SnSSe, two-dimensional crystal, +1% biaxial strain in its plane; PBEsol; strain energy E$_s$ 1.872 meV per atom; average in-plane stress (tensile positive) 0.787 N/m
monoclinic BiSb (P2/c, #13), -1% biaxial strain in the (001) plane; PBEsol; longest Sb bond length in the first coordination shell 3.511 angstrom; out-of-plane strain normal to (001) 0.081 %
Si3Ge5 (Pm); PBEsol; crystallographic density D$_x$ 4.266 g/cc; avg. NN distance r$_{NN}$ 2.401 angstrom; length of lattice vector a 6.822 angstrom; b-axis lattice constant 3.945 angstrom; cell length c 12.94 angstrom; conventional unit cell angle β 90.02 degrees
ZrGeO4 (I-4m2), +4.5% biaxial strain in the (110) plane, other dimensions held; PBE; strain energy E$_s$ 52.22 meV per atom; mean in-plane stress σ$_∥$ (positive = tensile) 13.04 GPa
B1 YAs; PBE; V/N 24.7 Å^3/atom; vs measured: volume = 24.21 Å³/atom (diffraction)
InAl5N6 (Cm); PET-MAD-S 1.6 (machine-learned potential); V/N 11.2 Å^3/atom
rhombohedral GeSb$_2$Te$_4$ (R$\bar{3}$m, #166), -1.5% uniaxial strain along [1-100]; LDA; near-Fermi-level density of states (DOS, window half-width ≈ 0.2 eV) 0.334 states/eV per atom; strain energy E$_s$ 0.912 meV per atom; uniaxial stress σ (positive in tension) -0.665 GPa
L12 Pt3Ga (Pm-3m); r2SCAN; near-Fermi-level density of states (DOS, window half-width ≈ 0.2 eV) 0.636 states/eV per atom; ⟨v$_F$⟩ 3.627 10⁵ m/s; polycrystalline shear modulus in the Voigt-Reuss-Hill approximation 87.87 GPa; aggregate Young's modulus Y (VRH) 235.0 GPa; elastic stiffness coefficient c$_{11}$ 333.1 GPa; elastic stiffness coefficient c$_{12}$ 194.1 GPa
In2Ga2AlSb5 (R3m), +0.75% biaxial strain in the (0001) plane; r2SCAN; minimum optical phonon frequency ω$_{min}$ at the Γ point (imaginary modes negative) 28.89 cm^-1
trigonal ZnHgCdS$_3$ (P3m1, #156); r2SCAN+D3(BJ) (remark: doubtful: it includes the strain energy of another functional's geometry); heat of formation -0.69 eV atom⁻¹
rhombohedral GeSe (R3m); PBEsol; K$_0$ 47 GPa; vs measured: GeSe (Pnma): bulk modulus = 37.9 GPa
trigonal Ga$_4$TeSe$_2$S (P3m1, #156), P3m1 order with 12% unlike pairs; PBE0@PBE; calculated band-gap energy 1.68 eV
monoclinic GaAlB$_4$N$_6$ (Pm, #6), -3% biaxial strain in the (001) plane; PBEsol; strain energy E$_s$ 30.36 meV per atom; mean in-plane stress σ$_∥$ (positive = tensile) -22.56 GPa
Ag2NiGaF7 (Imma); r2SCAN; largest local magnetic moment (spin contribution) 1.760 μB
orthorhombic In$_6$PNAs$_4$ (Pmm2, #25), +1.2% biaxial strain in the (001) plane; GFN1-xTB (tight binding); V/N 25.5 Å^3/atom
Y3AlO6 (Cm); MACE-MPA-0 (machine-learned potential) (remark: without LO-TO splitting); highest phonon wavenumber at q = 0 (without LO–TO splitting) 667 cm^-1
rhombohedral ZnMgGe$_2$O$_6$ (R3, #146); LDA; V/N 9.6 Å^3/atom
TiRuTe (F-43m); PBE; elastic stiffness coefficient c$_{44}$ 53.23 GPa; Poisson's ratio (Hill) 0.336; longitudinal sound velocity v$_l$ (polycrystalline) 5.237 km s⁻¹; transverse wave speed c$_T$ in a polycrystalline solid 2.605 km s⁻¹; Debye temperature (elastic) 324.8 K
monoclinic VTaO$_5$ (Pm, #6), on the lattice of TaNbO5; LDA (remark: doubtful); directional harmonic mean hole mass ⟨1/m$_h$*⟩⁻¹ 2.506 m_0
GdGa2AlO6 (R3), +0.75% uniaxial strain along [0001]; PBEsol; largest local magnetic moment (spin contribution) 6.780 μB; strain energy E$_s$ 0.329 meV per atom; uniaxial stress σ (positive in tension) 1.652 GPa
rhombohedral Al$_5$Ta (R$\bar{3}$c, #167); LDA; V/N 15.7 Å^3/atom
rock-salt LiCl, +2% biaxial strain in the (111) plane; LDA; mean high-frequency relative permittivity 3.148; static refractive index n(0) averaged over directions 1.774; birefringence (n$_e$ − n$_o$) -0.003; vs measured: unstrained LiCl (Fm-3m): electronic permittivity = 2.68; unstrained LiCl (NaCl type, Fm-3m): refractive index = 1.662 (at 589 nm, 291 K)
TaS$_2$, two-dimensional crystal; PET-OMAD-S (machine-learned potential); mean in-plane stiffness (2D Young's modulus) 87.11 N/m
SrMg2CO (P3m1); SevenNet-l3i5 (machine-learned potential); polycrystalline shear modulus in the Voigt-Reuss-Hill approximation 35.98 GPa; aggregate Young's modulus Y (VRH) 90.49 GPa; elastic stiffness coefficient c$_{11}$ 132.4 GPa; elastic stiffness coefficient c$_{12}$ 47.25 GPa; elastic stiffness coefficient c$_{13}$ 27.38 GPa; elastic stiffness coefficient c$_{33}$ 100.3 GPa
monoclinic InScN$_2$ (C2/m, #12); WC (remark: doubtful: it includes the strain energy of another functional's geometry); energy relative to the Cm ordering -7.073 meV per atom
monoclinic SnSi$_2$O$_6$ (C2, #5), -1.2% biaxial strain in the (100) plane; PBEsol; CBM effective mass 0.56 m_0
PbSrTi2O6 (P4mm), +3% uniaxial strain along [110]; WC; V/N 12.2 Å^3/atom
rhombohedral NbTaSc$_2$Se$_6$ (R3, #146), at 1 GPa; PET-OMAD-S (machine-learned potential); V/N 21.2 Å^3/atom
trigonal SnHfSSe$_3$ (P3m1, #156), +3% biaxial strain in the (0001) plane; PBE+D3(BJ); length of lattice vector a 3.854 angstrom; cell length c 11.84 angstrom; crystallographic density D$_x$ 6.173 g/cc; avg. NN distance r$_{NN}$ 2.677 angstrom; shortest S nearest-neighbour distance 2.576 angstrom; longest S bond length in the first coordination shell 2.576 angstrom
rhodochrosite (MnCO3); PBE0; total magnetic moment per atom 0.00 Bohr magnetons per atom
tetragonal TiSi$_3$O$_8$ (P$\bar{4}$m2, #115), +2% uniaxial strain along [001], other dimensions held; PBEsol+D3(BJ)-ATM; calculated minimum direct band gap 4.161 eV
orthorhombic SnTi$_2$Ba$_3$O$_9$ (Pmm2, #25); PBEsol; V/N 13.2 Å^3/atom